Crystal & Space group & System & Functional & Remark & Result & measured \\
\hline
Cu$_{3}$VO$_{6}$ & Cmc2$_{1}$, orthorhombic & temperature: 300 & Boltzmann equation in PET-OMat, on a structure that the potential relaxed and DFT didn't & - & mode-averaged relative phonon linewidth ⟨Γ/ω⟩ (MLFF + BTE, 300 K) 8.48 % & - \\
Mg2VRh5B2 & P4/mbm & (110) surface & PBEsol & - & surface energy σ 2.40 J/m^2 & - \\
Y$_{3}$CBi & Cmcm, orthorhombic & (130) facet & r²SCAN & - & surface energy σ 0.79 J/m^2 & - \\
Cu2SiSeS2 & Imm2 & - & B3LYP & - & atomic volume 19.9 A^3/atom & - \\
wurtzite-stannite Cu$_{2}$CdSnS$_{4}$ & - & - & HSE06 & - & theoretical minimum direct band gap 1.16 eV & Cu2CdSnS4 (tetragonal, I-42m): band gap = 1.39 eV \\
NdCoSi$_{3}$ & I4mm, tetragonal & - & r²SCAN & - & ρ$_{ph}$(300 K) along the best-conducting direction (r2SCAN) 22.79 μΩ-cm & - \\
tetragonal BiAl2S4 & P4/nnc & - & HSE06 & - & theoretical bandgap 3.38 eV & - \\
LaPd & Cmcm, orthorhombic & - & r²SCAN & - & atomic volume 25.6 A^3/atom & - \\
Lu$_{2}$ZrN$_{2}$ & Immm, orthorhombic & - & r²SCAN & - & atomic volume 15.6 A^3/atom & - \\
Ca$_{3}$MnO$_{4}$ & C2/m, monoclinic & - & HSE06 & - & birefringence at 193 nm from the HSE06 band structure 0.049; refractive index n at 193 nm from the HSE06 band structure 2.42 & - \\
Sr3Ga2O6 & Pbcn & - & HSE06 & - & theoretical minimum direct band gap 4.11 eV & - \\
Sr4Ta2O9 & P-3c1 & - & HSE06 & - & theoretical minimum direct band gap 5.79 eV; bandgap calculated with spin–orbit coupling (SOC) 5.79 eV; crystallographic density D$_{x}$ 6.21 g/cm3; energy above the convex hull of competing phases 34 meV per atom & Sr4Ta2O9 (cubic): band gap = 4.81 eV (powder) \\
Ca$_{2}$V$_{3}$O$_{8}$ & C2/m, monoclinic & temperature: 300, mass of: Ca, mass: 300.0 & Boltzmann equation in r2SCAN+U, with Ca's mass set to 300 & without scattering by spins & κ$_{ph}$ along b (300 K, Peierls–Boltzmann equation, r²SCAN+U, mass substitution on one element) 3.93 W/m-K; c-axis lattice thermal conductivity at room temperature from the Boltzmann transport equation in r2SCAN+U with the atomic mass of one element modified 4.59 W/m-K & - \\
Mg3Ag6In & P21/m & - & G₀W₀@r2SCAN & - & excited-electron lifetime at 2 eV from one-shot GW 15.6 fs; inelastic mean free path of electrons at 2 eV from one-shot GW 11.5 nm; inelastic mean free path of electrons at 5 eV from one-shot GW 2.96 nm; τ$_{h}$ at 2 eV (G₀W₀) 10.9 fs; inelastic mean free path (IMFP) of 2 eV holes from G₀W₀ 10.4 nm & - \\
Ag2HgSiS4 & Pna21 & (100) surface & r²SCAN & - & valence band maximum below the vacuum level 5.91 eV & - \\
tetragonal BaMoO$_{4}$ & - & - & r²SCAN & - & atomic volume 16.8 A^3/atom & volume = 16.67 Å³/atom (298 K, diffraction) \\